crystal, symmetry, system, functional, remark, volume [Å³/atom], experiment
LaNi₂P₂, "I4/mmm, No. 139", -, PBE, -, 15.7, volume 15.47 Å³/atom (diffraction)
YZrFe₄, "F4̄3m, No. 216", -, PET-OMat-S (machine-learned potential), -, 15.1, -
InGaPAs, "Pmm2, No. 25", under biaxial strain of -0.75% in the (001) plane, LDA, -, 23.3, -
GeBi3SbS7, P3m1, -, rev-vdW-DF2, -, 24.7, -
wurtzite indium(III) arsenide, "P6₃mc, No. 186", pressure: 3 GPa, PBE+D3, -, 27.5, InAs (F-43m) at ambient pressure: volume 27.79 Å³/atom (diffraction)
GaVS₂Se₂, "P4̄m2, No. 115", under biaxial strain of -4.5% in the (001) plane, PBE+D3(BJ), -, 22.2, -
W₃NbS₅Se₃, "P3m1, No. 156", -, rev-vdW-DF2, -, 19.2, -
CdHgTe₂, "Cm, No. 8", -, PBEsol, -, 34.3, -
ScTa, P4/mmm, -, PBE, -, 20.2, -
Cr₂MnPt₃Ni₂, "Cmmm, No. 65", -, PET-OMat-S (machine-learned potential), not the ground state, 13.5, -
TiNiAl₂, "Pmc2₁, No. 26", under biaxial strain of +1% in the (100) plane, PBE, -, 14.7, -
Sc₂PBr, "P4/mmm, No. 123", -, PBEsol, -, 18.0, -
Ni₂AuAg, "P2/m, No. 10", -, PBEsol, -, 13.8, -
HfGeSi₂O₈, "Pmmm, No. 47", pressure: 5 GPa, MACE-MPA-0+D3(BJ) (machine-learned potential), -, 9.3, -
InB₃N₄, "C2/m, No. 12", -, rev-vdW-DF2, -, 10.6, -
Ge2SSe, Pmn21, -, vdW-DF, -, 26.9, -
GaAlO₃, "R3̄, No. 148", under biaxial strain of -1.6% in the (0001) plane, PBEsol+D3, -, 8.9, -
Ge₂Al₂S₅, "P3̄m1, No. 164", -, rVV10, -, 19.7, -
W2CuAl5, P4/mmm, +0.8% biaxial strain in the (110) plane, PET-MAD-S 1.6 (machine-learned potential), -, 14.7, -
Ag₅CuSn₂, "Pm, No. 6", uniaxial [100] strain of -1.5%, PBE, -, 18.6, -
10H-silicon carbide, "P3m1, No. 156", uniaxial [0001] strain of -2.4%, GFN1-xTB (tight binding), -, 11.1, unstrained SiC (P3m1): volume 10.34 Å³/atom (diffraction)
Co₄Ni₄Si₃Ge, "Pm, No. 6", uniaxial [010] strain of +1%, PBE, -, 11.1, -
TeMoO₆, "P4/mmm, No. 123", -, PBE, -, 13.8, -
ScPb2SbO6, Fm-3m, -, r²SCAN, -, 13.3, -